At the LDA (VWN) level, Sn₂GeTe₆ (space group P-3m1) shows a density of states within about 0.2 eV of the Fermi level of 0.624 states/eV per atom.

According to PBEsol, Ni₂AuBi (space group F-43m) has a density of states within about 0.2 eV of the Fermi level of 0.832 states/eV per atom and a mean Fermi velocity of 3.642 10⁵ m/s.

According to rMS-RPBEl, Co₂Pt₇ (space group P-31m) has a density of states within about 0.2 eV of the Fermi level of 0.846 states/eV per atom, a spin polarisation near the Fermi level of -9.96 % and a largest spin moment on one atom of 2.165 μB.

At the SCAN level, TiNb4N5 (space group C2/m) shows a density of states within about 0.2 eV of the Fermi level of 0.409 states/eV per atom.

According to BEEF-vdW, D0a NbNi₃ (+2.25% [010]/[100] shear strain) has a density of states within about 0.2 eV of the Fermi level of 0.645 states/eV per atom.

At the mBEEF level, ZrW2NbC4 (space group C2/m) shows a density of states within about 0.2 eV of the Fermi level of 0.247 states/eV per atom.

According to LDA, VPtPdCu (space group F-43m) has a density of states within about 0.2 eV of the Fermi level of 1.233 states/eV per atom and a mean Fermi velocity of 1.967 10⁵ m/s.

At the LAK level, Nb₂BiS₆ (space group C2/m) (-1.5% (001) biaxial strain) shows a density of states within about 0.2 eV of the Fermi level of 0.131 states/eV per atom.

According to PBEsol, VCu₈ (space group I4/mmm) (under uniaxial strain of +1.5% in the [001] direction) (remark: not the ground state) has a density of states within about 0.2 eV of the Fermi level of 0.732 states/eV per atom, a spin polarisation near the Fermi level of 34.69 %, a largest spin moment on one atom of 1.662 μB, an energy relative to the unstrained cell of 0.398 meV/atom and a uniaxial stress, positive in tension of 1.028 GPa.

At the LDA (VWN) level, Au₇Co (space group Fm-3m) (remark: not the ground state) shows a density of states within about 0.2 eV of the Fermi level of 1.170 states/eV per atom, a spin polarisation near the Fermi level of -69.60 % and a largest spin moment on one atom of 1.746 μB.

According to PBEsol, ZrW₂MoSi₄ (space group C2/m) has a density of states within about 0.2 eV of the Fermi level of 0.584 states/eV per atom.

At the r2SCAN level, Mn₃Ga (space group Pm-3m) shows a density of states within about 0.2 eV of the Fermi level of 0.777 states/eV per atom, a mean Fermi velocity of 2.374 10⁵ m/s, a spin polarisation near the Fermi level of -74.31 % and a largest spin moment on one atom of 3.452 μB. Experimentally, Mn3Ga (I4/mmm) has an ordered moment of 2 μB (powder, for Mn, neutron diffraction).

At the r2SCAN level, Pd₄Ge (space group P-1) shows a density of states within about 0.2 eV of the Fermi level of 0.472 states/eV per atom.

According to PBEsol, RhCu7 (space group P-6m2) (at 5 GPa) has a density of states within about 0.2 eV of the Fermi level of 0.396 states/eV per atom.

According to AM05, Hf2Fe2In (space group P4/mbm) (on the lattice of Ti2Fe2In) has a density of states within about 0.2 eV of the Fermi level of 0.883 states/eV per atom, a spin polarisation near the Fermi level of -24.26 % and a largest spin moment on one atom of 1.178 μB.

According to HSE06, GeTe2 (space group P63mc) has a density of states within about 0.2 eV of the Fermi level of 0.430 states/eV per atom.

At the r2SCAN level, InBi (space group P-6m2) (-1% uniaxial strain along [0001]) (remark: doubtful: the k-mesh, or the interpolation on it, may be too coarse) shows a density of states within about 0.2 eV of the Fermi level of 0.521 states/eV per atom, an energy relative to the unstrained cell of 0.546 meV/atom and a uniaxial stress, positive in tension of -0.542 GPa.

According to r2SCAN+rVV10, TaMoRuIr₅ (space group Pmm2) has a density of states within about 0.2 eV of the Fermi level of 0.437 states/eV per atom.

At the HSE12s level, Li₈Hg (space group I4/mmm) (remark: doubtful: the k-mesh, or the interpolation on it, may be too coarse) shows a density of states within about 0.2 eV of the Fermi level of 0.344 states/eV per atom.

At the LDA level, Cd₃ZnS₃Se (space group R3m) shows a density of states within about 0.2 eV of the Fermi level of 0.144 states/eV per atom.

At the MN12-SX level, HfPt₇ (space group Fm-3m) shows a density of states within about 0.2 eV of the Fermi level of 0.809 states/eV per atom.

At the vdW-DF-cx level, NiAg₈ (space group I4/mmm) shows a density of states within about 0.2 eV of the Fermi level of 0.344 states/eV per atom.

According to rVV10, Zr₂IrNi₃Si₄ (space group P-4m2) (+0.5% (001) biaxial strain) has a density of states within about 0.2 eV of the Fermi level of 0.400 states/eV per atom.

At the HSEsol level, Os₆BSi₂ (space group P-62m) shows a density of states within about 0.2 eV of the Fermi level of 0.469 states/eV per atom.

According to r2SCAN, SrPtSn₃ (space group I4mm) has a density of states within about 0.2 eV of the Fermi level of 0.313 states/eV per atom.

According to r2SCAN, Hf₃Ta₂N₅ (space group C2/m) (+3.6% (001) biaxial strain) has a density of states within about 0.2 eV of the Fermi level of 0.299 states/eV per atom, an energy relative to the unstrained cell of 46.77 meV/atom and a mean in-plane stress, positive in tension of 17.42 GPa.

According to optPBE-vdW, Cr2GaC MAX phase (space group P63/mmc) has a density of states within about 0.2 eV of the Fermi level of 0.901 states/eV per atom.

According to LDA, ordered Ge₀.₅Si₃.₅C (space group Cm) has a density of states within about 0.2 eV of the Fermi level of 0.050 states/eV per atom.

At the AM05 level, Hf₂PdNi₃Al₂ (space group P3m1) shows a density of states within about 0.2 eV of the Fermi level of 0.603 states/eV per atom.

At the HSE06 level, MoPt₂Se₆ (space group C2/m) shows a density of states within about 0.2 eV of the Fermi level of 0.116 states/eV per atom, a spin polarisation near the Fermi level of 56.44 % and a largest spin moment on one atom of 1.929 μB.

At the WC level, Sr2FeZnO6 (space group Fm-3m) (at 6 GPa) shows a density of states within about 0.2 eV of the Fermi level of 0.423 states/eV per atom, a spin polarisation near the Fermi level of -82.20 % and a largest spin moment on one atom of 2.324 μB.

At the r2SCAN level, NbRuSi (space group P-62m) (lattice fixed to that of HfRuSi) shows a density of states within about 0.2 eV of the Fermi level of 0.917 states/eV per atom.